DFT results

| Formula | Space group | Case | Method | Remark | Result | expt. |
|---|---|---|---|---|---|---|
| GaBiSeO₆ | P312, no. 149 | - | DFT (PBEsol) | without LO-TO splitting | highest phonon wavenumber at q = 0 (without LO–TO splitting) 669 cm⁻¹ | - |
| CsMgAgSe2 | Cmme | - | DFT (PBEsol) | - | Voigt–Reuss–Hill shear modulus 9.76 GPa; Hill Young's modulus E_H 25.28 GPa; highest Γ-point phonon frequency of the simulation cell 336.2 cm⁻¹; polycrystalline Poisson's ratio ν (Hill average) 0.295; longitudinal wave speed c_L in a polycrystal 2.636 km/s; S-wave velocity of the polycrystalline material 1.422 km/s | - |
| Pd₂Nb | I4/mmm, no. 139 | - | HSE06 hybrid DFT | - | volume 15.8 Å³/atom | - |
| Cs₆OTe₂ | Fm3̄m, no. 225 | - | N12 | - | hole effective mass (harmonic mean over directions) 0.590 m_0 | - |
| RbInSe | Cmcm | +2% uniaxial strain along [010] | DFT (PBEsol) | - | volume 33.3 Å³/atom | - |
| Ru₃Ti₂Hf | P4/mmm, no. 123 | - | PET-OMAD-S (machine-learned potential) | - | Voigt–Reuss–Hill shear modulus 98.32 GPa; Hill Young's modulus E_H 253.8 GPa; elastic stiffness constant C11 382.5 GPa; elastic stiffness constant C12 104.0 GPa; elastic stiffness constant C13 114.3 GPa; elastic stiffness constant C33 386.6 GPa | - |
| Al₄NP₃ | R3m, no. 160 | - | optB88-vdW | without LO-TO splitting | highest phonon wavenumber at q = 0 (without LO–TO splitting) 678 cm⁻¹ | - |
| GeSi11C2 | R3m | - | SevenNet-0 (machine-learned potential) | - | volume 17.1 Å³/atom | - |
| InTlSeI₆ | I4̄, no. 82 | - | r2SCAN meta-GGA | - | electron band mass 0.58 m_0 | - |
| In₂MgGeO₆ | R3̄, no. 148 | - | DFT (PBEsol) | - | hole effective mass (harmonic mean over directions) 1.743 m_0; Voigt–Reuss–Hill shear modulus 81.08 GPa; Hill Young's modulus E_H 203.2 GPa; elastic stiffness constant C11 293.9 GPa; elastic stiffness constant C12 114.7 GPa | - |
| NbTiSe₄ | P2/m, no. 10 | +1% biaxial strain in the (001) plane | HSE06+D3(BJ) | - | mean density of states in a window of roughly ±0.2 eV centred on E_F 0.351 states/eV per atom; ΔE vs. the undeformed cell 1.882 meV/atom; average in-plane stress (tensile positive) 1.547 GPa | - |
| Sn₂PtPd₅ | I4/mmm, no. 139 | - | DFT (PBEsol) | - | volume 15.7 Å³/atom | - |
| cadmium sulfide | R3m, no. 160 | +2.25% biaxial strain in the (0001) plane, other dimensions held | MACE-MPA-0 (machine-learned potential) | without LO-TO splitting | highest phonon wavenumber at q = 0 (without LO–TO splitting) 259 cm⁻¹ | CdS (F-43m): highest zone-centre phonon = 246 cm⁻¹ (film, 4.1 nm, 100 K, in situ resonant Raman) |
| Sc₂Ba₂O₅ | P4/mmm, no. 123 | - | optB88-vdW | - | computed E_g^dir 1.573 eV | - |
| Bi₂PtLa | P4/nmm, no. 129 | - | rev-vdW-DF2 | - | mean density of states in a window of roughly ±0.2 eV centred on E_F 0.704 states/eV per atom | - |
| TaAlGe | P4/nmm, no. 129 | on the lattice of MgTaGe | DFT (PBEsol) | - | mean density of states in a window of roughly ±0.2 eV centred on E_F 0.498 states/eV per atom; directionally averaged bare plasma frequency 4.817 eV; ħω_p,ab 5.357 eV; bare c-axis plasma frequency ω_p,c 3.494 eV; ρ_0λ averaged over transport directions 13.22 10⁻¹⁶ Ω m²; basal-plane ρλ 11.00 10⁻¹⁶ Ω m² | - |
| TiGeP2O | Cc | - | DFT (PBEsol) | - | lowest optical phonon frequency at Γ (imaginary shown as negative) 67.16 cm⁻¹ | - |
| Li₂RbCs₃P₂ | Pm, no. 6 | - | DFT (PBEsol) | doubtful | static relative permittivity 15.1 | - |
| AlB₂N₃ | Imm2, no. 44 | -0.5% uniaxial strain along [010] | r2SCAN meta-GGA | - | ΔE vs. the undeformed cell 0.386 meV/atom; uniaxial stress (+ tensile, − compressive) -3.049 GPa | - |
| Au₄Rb₂K₄BrCl | I4̄m2, no. 119 | - | DFT (PBEsol) | doubtful: the gap is so narrow that the bands may be inverted | electron band mass 0.32 m_0 | - |
| GaAl₃Hg₂Se₄ | Cm, no. 8 | - | r2SCAN meta-GGA | - | hole effective mass (harmonic mean over directions) 0.582 m_0; highest Γ-point phonon frequency of the simulation cell 454.3 cm⁻¹; E_mix (ref. HgGa₂Se₂ and HgAl₂Se₂, both C2/m) -5.788 meV/atom | - |
| half-Heusler CoTiAs | F4̄3m, no. 216 | at 12 GPa | DFT (PBEsol) | - | volume 13.4 Å³/atom | - |
| Zn₂CdHgSe₄ | Pmm2, no. 25 | - | HSE06 hybrid DFT | - | computed E_g 1.27 eV | - |
| SnCaTe₂ | P4/mmm, no. 123 | - | PET-MAD-S 1.6 (machine-learned potential) | without LO-TO splitting | highest phonon wavenumber at q = 0 (without LO–TO splitting) 164 cm⁻¹ | - |
| Ba₂TeO | P4/mmm, no. 123 | - | revPBE0 | doubtful: it includes the strain energy of another functional's geometry | E_mix (ref. BaO and BaTe, both Fm3̄m) 536.5 meV/atom | - |
| Ge₃Si | Pmma, no. 51 | -3% biaxial strain in the (010) plane | GFN1-xTB (tight binding) | - | volume 23.0 Å³/atom | - |
| GaV₂C | P6₃/mmc, no. 194 | +3% biaxial strain in the (0001) plane | r²SCAN+SOC | - | volume 12.2 Å³/atom | - |
| Pb₂ZnSe₃ | P3̄m1, no. 164 | - | vdW-DF-cx | - | mean density of states in a window of roughly ±0.2 eV centred on E_F 0.020 states/eV per atom | - |
| Zn₂NbTi | P4/mmm, no. 123 | -1% uniaxial strain along [100] | DFT (PBEsol) | - | computed E_g 0.00 eV | - |
| Al₂In₂PSb₃ | R3m, no. 160 | - | r²SCAN+rVV10 | doubtful: it includes the strain energy of another functional's geometry | enthalpy of formation -0.24 eV per atom | - |
| YZr3 | P63/mmc | - | HISS | - | mean density of states in a window of roughly ±0.2 eV centred on E_F 0.611 states/eV per atom | - |
| MnPtCo₂Cu₂ | P4/mmm, no. 123 | - | r2SCAN meta-GGA | - | lattice constant a 2.639 Å; length of lattice vector c 10.87 Å; calculated density 10.86 g/cm3; average nearest-neighbour interatomic distance 2.572 Å; average distance between Mn and its 12 nearest neighbours 2.618 Å | - |